CsKCl2 in R-3m, at 2 GPa
functional: DFT-PBEsol
cell volume per atom: 32.2 Å^3/atom

AlGaInSb3 in No. 8, Cm atomic arrangement with 57% mixed pairs
functional: PET-OMat-S (machine-learned potential)
enthalpy of formation: -0.12 eV per atom

AlGa4BN6 in No. 156
functional: DFT-PBEsol
directionally averaged hole effective mass (harmonic mean): 0.598 mₑ

Co2Fe5 in No. 69, under biaxial strain of +1.2% in the (001) plane
functional: EAM (force field)
E_strained − E_unstrained: 3.419 meV atom⁻¹
average in-plane stress (tensile positive): 3.858 GPa

HfGeO4 (hafnium germanate) in No. 113, under biaxial strain of +1.2% in the (001) plane
functional: revTPSS
directionally averaged hole effective mass (harmonic mean): 1.887 mₑ
E_strained − E_unstrained: 3.199 meV atom⁻¹
average in-plane stress (tensile positive): 4.108 GPa

SnTl2GeCl6 in No. 6
functional: DFT-r2SCAN
cell volume per atom: 30.2 Å^3/atom

Sr2ZrTiO6 in Pmm2
functional: DFT-PBE
cell volume per atom: 13.6 Å^3/atom

Sn3C in No. 156
functional: PET-OMat-S (machine-learned potential)
enthalpy of formation: 0.53 eV per atom

Ru3CN2 in Amm2
functional: DFT-PBEsol
electronic DOS in a window of about ±0.2 eV centered on the Fermi energy: 0.698 states/eV per atom

V (vanadium) in No. 229
functional: DFT-r2SCAN
cell volume per atom: 13.3 Å^3/atom
observed: volume 13.85 Å³/atom (300 K, diffraction)

Co4B3 in No. 15, uniaxially strained by +0.5% along [100]
functional: DFT-PBEsol
a: 6.273 Å
cell parameter along the b axis: 4.835 Å
lattice constant c: 7.560 Å
ρ: 7.914 g/cm³
⟨dNN⟩: 1.946 Å
minimum distance from Co to its nearest neighbors: 1.978 Å

MoCrO6 in No. 11, under biaxial strain of -2.25% in the (001) plane
functional: DFT-PBE
theoretical minimum direct band gap: 1.646 eV